DFT results

PET-OMAD-S (machine-learned potential) gives Si1 V1 [P2₁3] a vL (polycrystal) of 7.254 km/s, a shear sound speed (polycrystalline) of 3.622 km/s and a Debye temperature from elastic constants of 515.2 K. EAM (force field) gives Pd7Pb [Fm-3m] a vL (polycrystal) of 3.748 km/s, a shear sound speed (polycrystalline) of 1.351 km/s and a Debye temperature from elastic constants of 179.9 K. PET-OMat-S (machine-learned potential) predicts that Li1 Ru1 Si1 V1 [F4̄3m] (on the lattice of LiTaRuSi) has a vL (polycrystal) of 6.007 km/s, a shear sound speed (polycrystalline) of 3.482 km/s and a Debye temperature from elastic constants of 479.9 K. PBEsol gives Co1 Cu5 [P2/m] a vL (polycrystal) of 5.383 km/s, a shear sound speed (polycrystalline) of 2.726 km/s and a Debye temperature from elastic constants of 407.4 K. PBEsol predicts that As3 P1 Sn4 [Pm3̄m] has a vL (polycrystal) of 4.422 km/s, a shear sound speed (polycrystalline) of 2.482 km/s and a Debye temperature from elastic constants of 290.2 K. MACE-MPA-0 (machine-learned potential) predicts that Gd3 N1 Sn1 [Pm3̄m] has a vL (polycrystal) of 4.201 km/s, a shear sound speed (polycrystalline) of 2.395 km/s and a Debye temperature from elastic constants of 278.5 K. MACE-MPA-0 (machine-learned potential) gives VMnFeAl [F-43m] a vL (polycrystal) of 6.939 km/s, a shear sound speed (polycrystalline) of 3.826 km/s and a Debye temperature from elastic constants of 555.9 K. PBEsol gives Be4 Fe1 Ge1 [F4̄3m] a vL (polycrystal) of 7.291 km/s, a shear sound speed (polycrystalline) of 4.178 km/s and a Debye temperature from elastic constants of 669.4 K. PET-OMAD-S (machine-learned potential) gives Bi1 Hf1 [P2₁3] a vL (polycrystal) of 3.229 km/s, a shear sound speed (polycrystalline) of 1.540 km/s and a Debye temperature from elastic constants of 180.4 K. PET-OMat-S (machine-learned potential) gives Mo1 Nb4 Ti1 [F4̄3m] (on the lattice of TiV4Mo) a vL (polycrystal) of 7.123 km/s, a shear sound speed (polycrystalline) of 2.688 km/s and a Debye temperature from elastic constants of 372.0 K. SOGGA11 gives Bi1 P3 Sc4 [Pm3̄m] a vL (polycrystal) of 5.744 km/s, a shear sound speed (polycrystalline) of 3.327 km/s and a Debye temperature from elastic constants of 395.6 K. HSE06 predicts that Cr2TaNbC4 [P2/m] has a vL (polycrystal) of 7.982 km/s, a shear sound speed (polycrystalline) of 4.946 km/s and a Debye temperature from elastic constants of 748.6 K. PET-OMat-S (machine-learned potential) gives Co2 Mg1 Nb1 [Fm3̄m] a vL (polycrystal) of 5.920 km/s, a shear sound speed (polycrystalline) of 3.190 km/s and a Debye temperature from elastic constants of 441.8 K. r2SCAN gives B4 Co1 Ni7 [Cmm2] a vL (polycrystal) of 7.173 km/s, a shear sound speed (polycrystalline) of 3.720 km/s and a Debye temperature from elastic constants of 606.6 K. HSE06 gives Al1 Ti4 W5 [P4/mmm] (remark: doubtful) a vL (polycrystal) of 4.710 km/s, a shear sound speed (polycrystalline) of 2.137 km/s and a Debye temperature from elastic constants of 286.3 K. MACE-MPA-0 (machine-learned potential) predicts that Te [Pm-3m] has a vL (polycrystal) of 2.919 km/s, a shear sound speed (polycrystalline) of 1.246 km/s and a Debye temperature from elastic constants of 131.3 K. In experiments on Te (P3121), the Debye temperature is 153 K (low-temperature value). In experiments on Te (P3221), the transverse speed of sound is 1.41 km/s (polycrystal, 98% dense, ultrasonic pulse-echo). In experiments on Te (hexagonal, P3121), the longitudinal speed of sound is 2610 m/s (293 K). r2SCAN gives vacancy-ordered double perovskite Cs₂TeCl₆ (remark: doubtful: two programs disagree under PBEsol) a vL (polycrystal) of 2.501 km/s. PET-OMat-S (machine-learned potential) predicts that Li1 Pt1 Ta1 Zn1 [F4̄3m] has a vL (polycrystal) of 4.444 km/s, a shear sound speed (polycrystalline) of 2.315 km/s and a Debye temperature from elastic constants of 314.6 K. PET-OMat-S (machine-learned potential) gives InV4NiSe8 [F-43m] a vL (polycrystal) of 3.924 km/s, a shear sound speed (polycrystalline) of 2.095 km/s and a Debye temperature from elastic constants of 251.7 K. PET-OMat-S+D3(BJ) (machine-learned potential) predicts that RbVN2 [Fd-3m] has a vL (polycrystal) of 6.365 km/s, a shear sound speed (polycrystalline) of 3.016 km/s and a Debye temperature from elastic constants of 387.3 K. LDA gives rock-salt LaN [Fm-3m] a vL (polycrystal) of 5.678 km/s, a shear sound speed (polycrystalline) of 3.146 km/s and a Debye temperature from elastic constants of 400.0 K. When it is measured, the Debye temperature is 300 K (calorimetric). r2SCAN predicts that Co2 Fe4 Mn1 Ni1 [I4/mmm] has a vL (polycrystal) of 6.142 km/s, a shear sound speed (polycrystalline) of 3.406 km/s and a Debye temperature from elastic constants of 498.9 K. SevenNet-l3i5 (machine-learned potential) gives Ag1 S8 Sc5 [F4̄3m] a vL (polycrystal) of 5.565 km/s, a shear sound speed (polycrystalline) of 2.479 km/s and a Debye temperature from elastic constants of 296.0 K. PET-MAD-S 1.6 (machine-learned potential) predicts that cubic TaC has a vL (polycrystal) of 5.544 km/s, a shear sound speed (polycrystalline) of 3.124 km/s and a Debye temperature from elastic constants of 463.9 K. Experiment gives TaC (Fm-3m) a Debye temperature of 573 K (from elastic constants, per gram-atom basis, average or preferred value).